Computed values

formula & space group & case & functional & remark & result & measured \\
\hline
Th3P4-type La₃Te₄ & - & - & DFT-LDA & - & density of states within about 0.4 eV of the Fermi energy 0.827 states/eV per atom & - \\
trigonal Nb₃Pd₁₂Ti & P3̄m1, no. 164 & lattice fixed to that of Zr₃TiPd₁₂ & r²SCAN & - & calculated E_g 0.00 eV & - \\
orthorhombic BeCuHgSe₃ & Imm2, no. 44 & - & HSE & - & density of states within about 0.2 eV of the Fermi energy 0.206 states/eV per atom & - \\
RbKTiCl6 & I-4 & - & LAK & - & heat of formation -2.18 eV atom⁻¹ & - \\
cubic Ba₂CoO₆U & Fm3̄m, no. 225 & - & MACE-MPA-0 (machine-learned potential) & - & shear modulus (VRH average) 18.81 GPa; aggregate Young's modulus Y (VRH) 53.02 GPa; Poisson's ratio (Hill) 0.409; longitudinal sound velocity v_l (polycrystalline) 4.106 km s⁻¹; transverse acoustic velocity v_T in polycrystalline form 1.609 km s⁻¹; Debye temperature Θ_D from the average sound velocity 218.9 K & - \\
C10H14FeN4O12 & P-1 & - & DFT-LDA & - & maximum site-projected spin moment 3.578 Bohr magnetons & - \\
tetragonal CoTi₄Zr & P4/mmm, no. 123 & - & GGA-PBEsol & - & heat of formation -0.13 eV atom⁻¹ & - \\
body-centered cubic Nb & - & (110)-plane biaxial strain: +1.6% & r2SCAN+rVV10 & - & volume 18.0 Å³/atom & unstrained Nb (Im-3m): volume = 18.07 Å³/atom (diffraction) \\
tetragonal Co₂Ge₂U & I4/mmm, no. 139 & ε_biax = +2.4% in the (001) plane, all other strains zero & OFR2 & doubtful & calculated E_g 0.00 eV & unstrained Co2Ge2U (LT, ThCr2Si2 type, I4/mmm): band gap = 0 eV (a metal, no gap) \\
monoclinic SeTeW & C2/m, no. 12 & C2/m ordered phase, 55% dissimilar pairs & HSE06+D3(BJ) & doubtful: it includes the strain energy of another functional's geometry & energy relative to the C2/m ordering with 65% unlike pairs -1.618 meV atom⁻¹ & - \\
tetragonal Hf₅Sb₄ & I4/m, no. 87 & - & GGA-PBEsol & - & volume 24.0 Å³/atom & - \\
InCuS & R-3m & - & GGA-PBEsol & - & heat of formation -0.02 eV atom⁻¹ & - \\
rhombohedral PdSe & R3̄m, no. 166 & - & rVV10 & - & c13 45.85 GPa; c33 70.89 GPa; c44 15.40 GPa; Poisson's ratio (Hill) 0.383 & - \\
orthorhombic Hg₂PbSTe₂ & Imm2, no. 44 & - & r²SCAN & - & hole effective mass (harmonic mean over directions) 0.708 m_0 & - \\
Ca2Ga2O5 & Ima2 & -1.2% uniaxial strain along [010] & r²SCAN & - & a-axis lattice constant 14.72 angstrom; lattice constant b 5.522 angstrom; length of lattice vector c 5.371 angstrom; D_calc 4.557 g/cm^3; average nearest-neighbor distance 1.974 angstrom; minimum distance from Ga to its nearest neighbors 1.825 angstrom & - \\
Ba2MnVO6 & Fm-3m & at 10 GPa & r2SCAN-L & doubtful & density of states within about 0.2 eV of the Fermi energy 0.225 states/eV per atom; electron spin polarization in an energy window around E_F -80.80 %; maximum site-projected spin moment 2.259 Bohr magnetons & - \\
cubic AgCl₆Cs₂Rh & Fm3̄m, no. 225 & lattice fixed to that of Rb₂AgRhCl₆ & SCAN & - & conduction-band effective mass 0.44 m_0 & - \\
monoclinic La₂LiO₆Ru & C2/m, no. 12 & (001)-plane biaxial strain: -1.2% & HSE & - & calculated E_g 2.23 eV & - \\
monoclinic Co₂Ni₆Pd & C2/m, no. 12 & - & MACE-MPA-0 (machine-learned potential) & - & heat of formation 0.02 eV atom⁻¹ & - \\
tetragonal Cr₃Ir₄ & I4/mmm, no. 139 & - & GGA-PBEsol & - & density of states within about 0.2 eV of the Fermi energy 0.941 states/eV per atom & - \\
monoclinic CuFe₂Zr₂ & C2/c, no. 15 & - & GGA-PBEsol & - & lowest Γ-point phonon frequency excluding acoustic modes (imaginary reported as negative) 90.09 cm^-1 & - \\
tetragonal FeMg₅Ni₂O₈ & P4/mmm, no. 123 & - & OFR2 & not the ground state; doubtful: it includes the strain energy of another functional's geometry & heat of formation -2.06 eV atom⁻¹ & - \\
cubic CPbY₃ & Pm3̄m, no. 221 & (110)-plane biaxial strain: -1.6% & PET-MAD-S 1.6 (machine-learned potential) & - & volume 23.2 Å³/atom & - \\
Cu2Sb-type MnAlGe & P4/nmm & +1% uniaxial strain along [100] & r²SCAN & doubtful & volume 14.9 Å³/atom & unstrained MnAlGe (P4/nmm): volume = 15.15 Å³/atom (diffraction) \\